Calculated properties

crystal	space group	system	theory	remark	result	expt.
AgSbPCl	Amm2	-	PBE+D3(BJ)	-	E_f -0.2 eV atom⁻¹	-
LiCuAg6O4	C2	-	PBE	doubtful: the gap is so narrow that the bands may be crossed or inverted	calculated energy gap 0.0 eV	-
La2VFeO6	P21/c	-	PBE+U	-	calculated k-mesh bandgap (can be wider than the actual bandgap, values under 0.1 eV given as 0) 1.28 eV	-
CoNiSe2	P-3m1	+2% biaxial strain in the (0001) plane	PBE	-	density of electronic states g(E) within roughly 0.2 eV on either side of the Fermi level 0.829 states/eV per atom; average Fermi velocity 3.351 10⁵ m/s; strain energy 6.895 meV/atom; average of the two in-plane principal stresses (tension taken as positive) 3.723 GPa	-
SrMg2CO	P3m1	under biaxial strain of -2.4% in the (10-10) plane	PBE+D3	-	lowest zone-center optical phonon frequency (negative if imaginary) 134.3 cm⁻¹	-
Li2Ca4HgCd	R-3m	-	r2SCAN	doubtful: it includes the strain energy of another functional's geometry	E_f -0.3 eV atom⁻¹	-
GaAl3N4	P-43m	-	MS2	-	average volume per atom 11 Å³ per atom	-
alpha-PbO2	Pbcn	-	PBEsol	-	calculated energy gap 0.0 eV	PbO2 (β, P42/mnm): optical gap 1.7 eV
fluorite-type CoSi2	Fm-3m	under biaxial strain of -0.8% in the (001) plane	GFN1-xTB (tight binding)	-	strain energy 0.764 meV/atom; average of the two in-plane principal stresses (tension taken as positive) -1.128 GPa	-
LaAlSi	I41md	under biaxial strain of +2.4% in the (001) plane	SevenNet-0 (machine-learned potential)	-	average volume per atom 23 Å³ per atom	-
Pd3Ag3Sn2	Pm	lattice fixed to that of Ni3Ag3Sn2	PBEsol	-	calculated energy gap 0.0 eV	-
SnSiS2Te2	Pm	-	SevenNet-0 (machine-learned potential)	doubtful: it includes the strain energy of another functional's geometry	E_f -0.2 eV atom⁻¹	-
MoZn3	Pm-3m	-	rSCAN	-	density of electronic states g(E) within roughly 0.2 eV on either side of the Fermi level 0.223 states/eV per atom; average Fermi velocity 5.032 10⁵ m/s	-
LiBeSb	P63/mmc	-	PBE	doubtful	electron effective mass 0.38 m₀	-
half-Heusler HfNiSi	-	-	PBEsol	-	lowest zone-center optical phonon frequency (negative if imaginary) 247.5 cm⁻¹	-
L12 Fe3Ga	-	-	PET-OMat-S (machine-learned potential)	without LO-TO splitting	top zone-centre optical mode 276 cm⁻¹	-
SnCd2Se2Te	P3m1	P = 6 GPa	PBEsol	-	density of electronic states g(E) within roughly 0.2 eV on either side of the Fermi level 0.155 states/eV per atom	-
CoAgAl2	P4/mmm	under biaxial strain of -2% in the (001) plane	PET-OMat-S (machine-learned potential)	without LO-TO splitting	top zone-centre optical mode 308 cm⁻¹	-
cubic perovskite PbSnO3	Pm-3m	P = 8 GPa	HSE06@PBE	-	calculated energy gap 3.6 eV	PbSnO3 (Fd-3m) at ambient pressure: band gap 2.8 eV (powder, UV-vis diffuse reflectance)
Pb2FeNbO6	P4/mmm	uniaxial strain ∥ [001]: +1%	SevenNet-0 (machine-learned potential)	not the ground state	strain energy 0.668 meV/atom; uniaxial normal stress (compression negative) 1.583 GPa	-
Ba2PSbTe6	Fm-3m	-	MACE-MPA-0 (machine-learned potential)	-	lowest zone-center optical phonon frequency (negative if imaginary) -116.0 cm⁻¹	-
CaMn2Si2O8	P1	-	r2SCAN	-	largest local magnetic moment (spin contribution) 3.730 μB	-
tetragonal LaOCl	P4/nmm	+3% biaxial strain in the (100) plane	LAK	-	electron effective mass 0.86 m₀	-
WMoS3Se	P3m1	P = 3 GPa	PBE+D3(BJ)	without LO-TO splitting	top zone-centre optical mode 451 cm⁻¹	-